Simulation summary

* VTaO5 (C2/c): HSE06 volume 14.8 Å³/atom; vs observed: VTaO5 (Pnma): volume = 16.19 Å³/atom (diffraction)